Computed values

| Compound | Symmetry | System | Method | Remark | Result | observed |
|---|---|---|---|---|---|---|
| tetragonal OsNi6Cu | P4/mmm | - | r²SCAN | - | density of states within about 0.2 eV of the Fermi energy 1.164 states/eV per atom; polycrystalline shear modulus in the Voigt-Reuss-Hill approximation 105.3 GPa; VRH Young's modulus 275.8 GPa; second-order elastic constant C11 329.8 GPa; second-order elastic constant C12 202.6 GPa; second-order elastic constant C13 197.7 GPa | - |
| monoclinic Mn3Cd11 | C2/m | - | MS-PBEl | - | density of states within about 0.4 eV of the Fermi energy 0.453 states/eV per atom; spin polarization near E_F -34.61 %; maximum local spin moment 3.965 μ_B | - |
| trigonal Mg3Zn3S4Se2 | P3m1 | [1-100] axis strained uniaxially by +2% | SCAN | - | calculated band gap E_g 2.39 eV | - |
| monoclinic CoNiCu3 | Cm | shear strain of +3.6% between the [001] and [010] directions | GGA-PBEsol | - | average nearest-neighbor distance ⟨d_NN⟩ 2.425 angstrom; min. Cu–1NN distance 2.451 angstrom; longest center-to-vertex distance in the Cu coordination polyhedron 2.571 angstrom | - |
| orthorhombic CBrN | Pmmn | - | optB88-vdW | - | calculated min. direct gap 4.988 eV | - |
| orthorhombic Nb3GeN | Cmcm | - | GGA-PBEsol | - | crystallographic density D_x 8.552 g/cm^3; average nearest-neighbor distance ⟨d_NN⟩ 2.251 angstrom; cell parameter a 3.307 angstrom; unit-cell parameter b 10.45 angstrom; unit-cell edge length c 8.211 angstrom; average Nb-site bond length (2 nearest neighbors) 2.167 angstrom | - |
| orthorhombic Ta7V | Pmmm | - | GGA-PBEsol | - | density of states within about 0.2 eV of the Fermi energy 1.396 states/eV per atom | - |
| Au3InSb2 | Cmcm | +2% uniaxial strain along [100] | GGA-PBEsol | - | 589 nm reflectivity 77.39 %; RI at 589 nm 1.792; optical extinction coefficient at a wavelength of 589 nm 4.890; optical extinction coefficient at a wavelength of 193 nm 1.837 | - |
| orthorhombic La4PTe3 | Cmmm | - | r²SCAN | - | density of states within about 0.2 eV of the Fermi energy 0.481 states/eV per atom | - |
| tetragonal ordered HgS0.75Se0.25 | P-4m2 | - | Stillinger-Weber (force field) | - | minimum optical phonon frequency ω_min at the Γ point (imaginary modes negative) 47.96 cm⁻¹ | - |
| tetragonal K2CdTiO4 | I-4 | - | evGW0@PBEsol | doubtful: differences from other cells or methods may come from unequal k-meshes, smearings or other settings | calculated band gap E_g 4.83 eV | - |
| monoclinic Hf2VTe6 | C2/m | - | HSE06+D3(BJ) | - | net magnetic moment μ 0.17 Bohr magnetons per atom | - |
| orthorhombic RhSbTe | Pmn2_1 | - | LAK | - | V/N 24.5 Å³/atom | - |
| ZrZnPbAl | Pmmm | -2.4% biaxial strain in the (001) plane | optB86b-vdW | - | density of states within about 0.2 eV of the Fermi energy 0.433 states/eV per atom; mean magnitude of the group velocity on the Fermi surface 5.652 10⁵ m/s | - |
| monoclinic C7H10O5 | P2_1 | under 6 GPa pressure | HSE06+D3(BJ) | without LO-TO splitting | top zone-centre optical mode 3326 cm⁻¹ | - |
| cubic Li4HF3 | Pm-3m | [111] axis strained uniaxially by +1.5% | rSCAN | - | hole conductivity effective mass (directional harmonic mean) 2.162 m₀ | - |
| monoclinic Ca3Al2In4 | C2/m | - | r²SCAN | - | calculated band gap E_g 0.00 eV | - |
| tetragonal CeNi2P2 | I4/mmm | (100)-plane biaxial strain: -1.6% | r²SCAN | - | V/N 14.1 Å³/atom | - |
| monoclinic AgCrP2S6 | P2/c | [001] axis strained uniaxially by +2.4% | HSE | not the ground state | maximum local spin moment 2.921 μ_B | - |
| cubic CSe2 | Pa-3 | - | MS-PBEl | - | calculated min. direct gap 2.686 eV | - |
| tetragonal CoTe | I-4m2 | - | r²SCAN | - | density of states within about 0.4 eV of the Fermi energy 1.182 states/eV per atom | - |
| ZrTe | P-6m2 | - | r²SCAN | - | V/N 24.3 Å³/atom | volume 23.68 Å³/atom (diffraction) |
| W2Ta3Ni | P4/mmm | - | PET-OMat-S (machine-learned potential) | - | minimum optical phonon frequency ω_min at the Γ point (imaginary modes negative) 63.57 cm⁻¹ | - |
| rhombohedral Pb3Sn2S3Te2 | R3m | - | r²SCAN | - | m_e* 0.14 m₀ | - |